DFT results

Ga3PAsSb in P3m1 was studied in r²SCAN, where its theoretical energy gap between occupied and unoccupied states equals 0.024 eV.
Within GGA-PBEsol, Al_V in zircon LuVO₄ (1/6 substitution) is found to have a theoretical width of the largest electronic gap close to E_F of 2.626 eV and a theoretical energy gap between occupied and unoccupied states of 0.000 eV. As measured, undoped LuVO4 (I41/amd) has a band gap of 3.79 eV (normal-incidence reflectance maximum).
Within GGA-PBEsol, TaTi2Nb3Pt2 in C2 is found to have an optical reflectivity at a wavelength of 589 nm of 69.09 %, a real part of the complex refractive index at 589 nm of 3.582, an extinction coefficient at 589 nm of 5.035, a real part of the complex refractive index at 193 nm of 1.396 and an extinction coefficient at 193 nm of 2.703.
V_Ni× (site 3 of 3) in monoclinic Co₃Ni₅ in No. 10 (32-atom supercell) was studied in HSE (remark: doubtful: the cells may be in different spin or electronic states, so their differences needn't come from the stated change), where its density of states within about 0.4 eV of the Fermi energy equals 0.299 states/eV per atom, its spin polarisation near the Fermi level equals -33.29 %, its M_tot per cell equals 38.97 Bohr magnetons and its maximum site-projected spin moment equals 2.202 Bohr magnetons.
A (010)-oriented surface of double perovskite Ca₂CrSbO₆ (8.3-Å-thick slab) was studied in HSE12s, where its maximum site-projected spin moment equals 1.883 Bohr magnetons.
Ag_Ti in tetragonal Ti₂TaNbCo₁₂ in No. 123 (1/4 substitution) was studied in r²SCAN, where its density of states within about 0.4 eV of the Fermi energy equals 0.786 states/eV per atom, its spin polarisation near the Fermi level equals -86.05 %, its M_tot per cell equals 21.17 Bohr magnetons and its maximum site-projected spin moment equals 1.381 Bohr magnetons.
monoclinic MnB₂ in No. 12 was studied in GGA-PBEsol, where its cell volume per atom equals 7.5 Å^3/atom. Experiment gives MnB2 (P6/mmm) a volume of 7.93 Å³/atom (diffraction).
monoclinic V₂MoS₆ in No. 12 was studied in r²SCAN+D3(BJ), where its density of states within about 0.2 eV of the Fermi energy equals 0.365 states/eV per atom.
A 2D sheet of δ-GaSe (layer count 3) was studied in r²SCAN+D3(BJ), where its avg. NN distance r_NN equals 2.443 Å, its thickness t measured between outermost atomic centres equals 20.82 Å and its mean layer spacing equals 8.038 Å.
monoclinic Y₂CuAgSe₄ in No. 6 was studied in r²SCAN, where its cell volume per atom equals 24.7 Å^3/atom.
Within SCAN, a (112̄0)-oriented surface of rhombohedral KIBr₂ in No. 166 (7.9-Å-thick slab) (remark: doubtful: it includes the strain energy of another functional's geometry) is found to have a γ_surf of 0.09 J/m2.
V_Bi× in triclinic IrBiO₄ in No. 2 (vs. pure elements, 36 atoms/cell) was studied in HSE (remark: doubtful: it includes the strain energy of another functional's geometry), where its formation enthalpy equals 6.12 eV.
tetragonal Ti₂Co₂Pd in No. 127 was studied in GGA-PBEsol, where its E_f equals -0.44 eV per atom.
Br substituting for S (next to 3 Cu and 1 Si) in Cu2SiS3 in Cmc21 (1 in 18) was studied in GGA-PBEsol, where its M_tot per cell equals 0.964 Bohr magnetons and its maximum site-projected spin moment equals 0.169 Bohr magnetons.
Within r²SCAN+D3(BJ), Ge_S (site 3 of 3) in monoclinic Ta₂PdS₆ in No. 12 (1/18 substitution) is found to have a density of states within about 0.4 eV of the Fermi energy of 0.221 states/eV per atom.
Ti_Al in cubic MoAl₁₂ in No. 204 (x_Ti = 4.17%) was studied in GGA-PBEsol, where its density of states within about 0.4 eV of the Fermi energy equals 0.405 states/eV per atom.
Within HSE, trigonal YCr₂O₆ in No. 162 is found to have a theoretical VBM–CBM gap of 0.00 eV.
Pb_Ta in monoclinic Ta₂Nb₃Ru₅ in No. 10 (1/6 substitution) was studied in r²SCAN, where its length of lattice vector a equals 6.951 Å, its b-axis lattice constant equals 3.086 Å, its length of lattice vector c equals 7.452 Å, its average bond length at the dopant site (8 nearest neighbors) equals 2.739 Å and its lattice volume change on a per-atom basis equals 0.747 %.
A (001)-oriented surface of monoclinic Ta₂NbMo₈ in No. 12 (13.7-Å-thick slab) was studied in PET-OMat-S (machine-learned potential), where its γ_surf equals 3.12 J/m2.
Within optB86b-vdW, V_Te× in monoclinic Pt₂Se₃Te in No. 10 (vs. pure elements, 24 atoms/cell) (remark: doubtful: it includes the strain energy of another functional's geometry) is found to have a formation enthalpy of 1.79 eV.
Within vdW-DF3-opt1, tetragonal MgLaRhSi₂ in No. 119 is found to have a density of states within about 0.2 eV of the Fermi energy of 0.424 states/eV per atom.
Within GGA-PBEsol, a slab cut parallel to the (010) plane of Ru₂Si (thickness ~8 Å, W replacing the outermost Ru atoms) is found to have a density of states within about 0.2 eV of the Fermi energy of 0.805 states/eV per atom.
Within HSE, a (112̄0)-oriented surface of rhombohedral RbScS₂ in No. 166 (11.4-Å-thick slab) is found to have a theoretical lowest direct band-gap energy E_dir of 2.958 eV.
A (100)-oriented surface of orthorhombic YMoO₃ in No. 62 (11.8-Å-thick slab) was studied in HISS (remark: not the ground state), where its maximum site-projected spin moment equals 1.962 Bohr magnetons.